First-principles data

formula  symmetry  system  theory  remark  result  observed
VPd7  I4/mmm  +3% biaxial strain in the (110) plane  r2SCAN meta-GGA  -  strain perpendicular to the (110) plane -2.166 %  -
AlAu5P  P4/mmm, tetragonal  -  r2SCAN meta-GGA  -  formation enthalpy 0.02 eV/atom  -
MnFeCo3Pt3  P4mm, tetragonal  -  GGA-PBEsol  -  calculated density 14.38 g/cm³; mean nearest-neighbour (NN) spacing 2.516 Å; lattice parameter a 3.747 Å; c-axis length 7.181 Å; ⟨dNN⟩ (Pt site, 12-fold coordination) 2.672 Å  -
TaCo2Al  Fm-3m, cubic  -  r²SCAN+SOC  -  magnetic moment per atom 0.50 μB/atom  saturation moment per atom = 0.375 μB
NiAs-type NbS  -  at 7.5 GPa  HSE12s  -  density of states within about 0.2 eV of the Fermi energy 0.521 states/eV per atom; ⟨vF⟩ 6.813 10⁵ m/s  -
HgZnSSe  P63mc, hexagonal  -  GGA-PBEsol  -  bulk modulus K 62 GPa  -
CdZn7S5Se3  P3m1  -  Stillinger-Weber (force field)  -  bulk modulus K 80 GPa  -
CsAuSe2  P4/mbm, tetragonal  at 1.5 GPa  AK13  -  electron band mass 0.81 m0  -
SbGa4NAs4  R3m, rhombohedral  -  r2SCAN meta-GGA  doubtful: the gap is so narrow that the bands may be crossed or inverted  calculated E_gap 0.12 eV  -
Ga2Sb2Te5Se  P1, triclinic  -  HSE06 hybrid DFT  -  calculated E_gap 1.36 eV  -
Au4Cu3  I4/mmm, tetragonal  -  EAM (force field)  doubtful: it relaxed to a cell whose proportions differ from the given one's by over 8%  average volume per atom 14.9 Å³ per atom  -
Pt2Ni3B2  C2/m, monoclinic  -  r²SCAN+rVV10  doubtful: it includes the strain energy of another functional's geometry  formation enthalpy -0.25 eV/atom  -
Co2Pt  C2/m, monoclinic  spins up-up-down-down  DFT-LDA  -  calculated E_gap 0.00 eV  -
SrHfO3  P63/mmc, hexagonal  -  HSE06 hybrid DFT  -  calculated E_gap 5.26 eV  SrHfO3 (cubic perovskite, Pm-3m): band gap = 6.1 eV
PbMn6Te7  R3m, rhombohedral  -  GGA-PBEsol  doubtful  calculated density 5.309 g/cm³; mean nearest-neighbour (NN) spacing 2.713 Å; lattice parameter a 4.452 Å; c-axis length 78.16 Å; ⟨dNN⟩ (Mn site, 4-fold coordination) 2.700 Å  -
CH4N2Se  P-421m  +3% biaxial strain in the (001) plane  HSE06+D3  -  lattice parameter a 6.431 Å; c-axis length 5.730 Å; calculated density 1.724 g/cm³; mean nearest-neighbour (NN) spacing 1.159 Å; shortest center-to-vertex distance in the Se coordination polyhedron 1.861 Å; maximum first-shell bond length around selenium 1.861 Å  -
Rb2Zn3Cd5P2As4  Fmm2, orthorhombic  -  SevenNet-0 (machine-learned potential)  -  average volume per atom 25.8 Å³ per atom  -
Fe5Co6Ga  Cmmm, orthorhombic  +1.5% shear strain between [001] and [010]  HSEsol  -  calculated E_gap 0.00 eV  -
Cs2UO4  I4/mmm, tetragonal  +2.25% biaxial strain in the (001) plane, other dimensions held  r²SCAN+D3(BJ)  -  lowest optical-branch frequency at the BZ center (negative for an imaginary mode) 64.85 cm-1; one-third of the trace of the high-frequency dielectric tensor 3.756; directionally averaged long-wavelength refractive index 1.938; birefringence (ne − no) -0.227  -
C8H20Cu2I2N4S4  P-1, triclinic  -  HSE06+D3  -  maximum first-shell bond length around copper 2.301 Å  -
NaLiPb2Cl6  R3, rhombohedral  -  MACE-MPA-0 (machine-learned potential)  -  lowest optical-branch frequency at the BZ center (negative for an imaginary mode) 50.04 cm-1  -
HgSe2  Fm-3m, cubic  on the lattice of ZnSe2  r2SCAN meta-GGA  -  mean nearest-neighbour (NN) spacing 2.751 Å; ⟨dNN⟩ (Hg site, 8-fold coordination) 2.751 Å  -
In4BP5  R3m  on the lattice of Ga4BP5  r2SCAN meta-GGA  -  mean nearest-neighbour (NN) spacing 2.225 Å; ⟨dNN⟩ (In site, 4-fold coordination) 2.346 Å  -
BaPdBiO6  P312, trigonal  -  r2SCAN meta-GGA  -  calculated density 6.208 g/cm³; mean nearest-neighbour (NN) spacing 2.071 Å; lattice parameter a 5.412 Å; c-axis length 5.787 Å; ⟨dNN⟩ (Pd site, 6-fold coordination) 1.976 Å  -
Co3Ti2Si  P-3m1  -  GGA-PBEsol  -  average volume per atom 11.9 Å³ per atom  -
Ba3Zn2Sn4  C2/m, monoclinic  +1% biaxial strain in the (001) plane  HSE06 hybrid DFT  -  average volume per atom 33.5 Å³ per atom  -
Pb2ScBiO6  R-3  -0.75% uniaxial strain along [0001]  HSE12  -  calculated Eg^dir 3.223 eV  -
Li2Ba7Sn2P12O40  P-1, triclinic  -  r²SCAN+rVV10  -  hole eff. mass (directional harmonic avg.) 4.337 m0  -
WMoIr2Co4  Amm2, orthorhombic  -1% biaxial strain in the (001) plane  r2SCAN meta-GGA  -  density of states within about 0.2 eV of the Fermi energy 0.521 states/eV per atom; spin polarisation near the Fermi level 17.79 %; largest on-site spin moment 1.141 Bohr magnetons  -
Zr2AuZn3  R-3m, rhombohedral  -  r2SCAN meta-GGA  -  density of states within about 0.2 eV of the Fermi energy 1.182 states/eV per atom  -
BaMgAg2P2O8  P-3  -  r2SCAN meta-GGA  -  bulk modulus K 101 GPa  -
CoRu5Sn6  C2/m, monoclinic  +2.4% biaxial strain in the (001) plane  GGA-PBEsol  -  maximum first-shell bond length around ruthenium 2.857 Å; strain perpendicular to the (001) plane -2.824 %  -